Simulation summary

SevenNet-0 (machine-learned potential) gives tetragonal Li3SbO4 (space group I4/mmm) a V/N of 9.6 Å^3/atom. Experimentally, Li3SbO4 (P2/c) has a volume of 9.49 Å³/atom (293 K, diffraction).